WC predicts that KMgSb (P4/nmm) has a computed smallest direct gap of 1.360 eV.
PBE+U gives Sr<sub>2</sub>Eu<sub>2</sub>Pd<sub>7</sub>Sn<sub>9</sub> (P-4m2) a net magnetization of 0.7 μ_B/atom.
GGA-PBEsol predicts that an ultrathin sheet of WCSe (biaxially strained in plane by +0.75%) has a density of states N(E) averaged over approximately E<sub>F</sub> ± 0.2 eV of 0.300 states/eV per atom, a strain energy per atom of 1.220 meV atom⁻¹ and a mean in-plane 2D stress (positive = tensile) of 1.455 N/m.
LDA predicts that rock-salt CdTe (Fm-3m) (remark: without LO-TO splitting) has a highest-frequency Γ mode without LO–TO splitting of 89 cm^-1. In the lab, CdTe (F-43m) shows a highest zone-centre phonon of 141 cm⁻¹ (Raman scattering).
GGA-PBE gives C11b MoGe<sub>2</sub> ((001)-plane biaxial strain: +0.5%) (remark: without LO-TO splitting) a highest-frequency Γ mode without LO–TO splitting of 257 cm^-1.
AM05 predicts that BaWO<sub>3</sub> (Pm-3m) has a density of states N(E) averaged over approximately E<sub>F</sub> ± 0.2 eV of 0.324 states/eV per atom.
r²SCAN gives an ultrathin sheet of SnSb<sub>2</sub>Se<sub>2</sub>Te<sub>2</sub> (remark: doubtful) an IP of 4.6 eV.
CHGNet 0.3.0 (machine-learned potential) gives LiAlBiNbO<sub>6</sub> (Pm) (remark: doubtful: it relaxed to a cell whose proportions differ from the given one's by over 8%) a volume of 13 Å³ per atom.